[GGA-PBEsol] AuInO₂ (I4̄2d): mean atomic volume = 16.1 Å³/atom
[HSE06+D3] Li₂(NH₂)Br (Pmmn): mean atomic volume = 11.9 Å³/atom
[r²SCAN] Hg₂Zn₂(SO₄)₃ (P1): mean atomic volume = 15.2 Å³/atom
[DFT-LDA] Sr₂(BH₄)I₃ (P3m1): mean atomic volume = 22.6 Å³/atom
[GGA-PBEsol] Pd4H3 (R-3m): mean atomic volume = 9.4 Å³/atom
[r²SCAN] Li₂MgAu₃ (P4/mmm): mean atomic volume = 15.7 Å³/atom
[r2SCAN+rVV10] Ba₃Sc₂H₂O₅ (I4/mmm): mean atomic volume = 16.0 Å³/atom
[r²SCAN] WSeBr₄ (Cc): mean atomic volume = 33.9 Å³/atom
[r2SCAN+rVV10] CaAl₂O(BO₃)₂ (R32): mean atomic volume = 13.0 Å³/atom
[r²SCAN] Li₂CoAs (P4/nmm): mean atomic volume = 12.5 Å³/atom
[r2SCAN+rVV10] Cr₂SeSCl₂ (Pmm2): mean atomic volume = 20.6 Å³/atom
[r2SCAN+rVV10] PdPtP₄ (P2₁/c): mean atomic volume = 15.6 Å³/atom
[GGA-PBEsol] LiPbPO4 (Cc): mean atomic volume = 13.3 Å³/atom [experiment: LiPbPO4 (Pna21): volume = 13.11 Å³/atom (diffraction)]
[GGA-PBEsol] NiGe2 (Cmce): mean atomic volume = 14.7 Å³/atom
[r2SCAN+rVV10] Pb₂PoSe (P4/mmm): mean atomic volume = 32.8 Å³/atom
[r2SCAN+rVV10] Cs₃InGe₃Cl₁₂ (R3m): mean atomic volume = 31.6 Å³/atom
[r²SCAN] NaSbTe2 (R-3m): mean atomic volume = 31.7 Å³/atom
[r²SCAN] ScNb7 (P4/mmm), no spin: mean atomic volume = 18.7 Å³/atom
[r2SCAN+rVV10] KTl₂F₃ (I4/mmm): mean atomic volume = 20.1 Å³/atom
[GGA-PBE] Y₃GaGe₂ (Cmcm): mean atomic volume = 23.3 Å³/atom
[r²SCAN] KGaO₂ (Pna2₁): mean atomic volume = 15.3 Å³/atom [experiment: KGaO2 (Pbca): volume = 15.07 Å³/atom (diffraction)]
[r²SCAN] MgHg(SCN)₄ (I4̄): mean atomic volume = 20.4 Å³/atom
[r²SCAN] TcOsAl₂ (P4/mmm): mean atomic volume = 13.8 Å³/atom
[GGA-PBEsol] Hf₃Tc₃BeGe₂ (P6̄2m): mean atomic volume = 15.4 Å³/atom
[GGA-PBEsol] AcNi (P6₃/mmc): mean atomic volume = 27.4 Å³/atom
[r²SCAN] AgSbP₂S₆ (R3̄): mean atomic volume = 23.8 Å³/atom
[GGA-PBEsol] CsP₂ (P2₁/m): mean atomic volume = 35.5 Å³/atom
[r2SCAN+rVV10] KPbBi2 (P4/mmm): mean atomic volume = 31.5 Å³/atom
[r²SCAN] RbNdO₂ (R3̄m): mean atomic volume = 18.9 Å³/atom [experiment: volume = 18.70 Å³/atom (diffraction)]
[r²SCAN] SrGaH₅ (R32): mean atomic volume = 11.0 Å³/atom
[r2SCAN+rVV10] orthorhombic CsAgCl₂: mean atomic volume = 29.0 Å³/atom [experiment: volume = 29.84 Å³/atom (diffraction)]
[r2SCAN+rVV10] CaIn₂As₂ (P6₃/mmc): mean atomic volume = 26.5 Å³/atom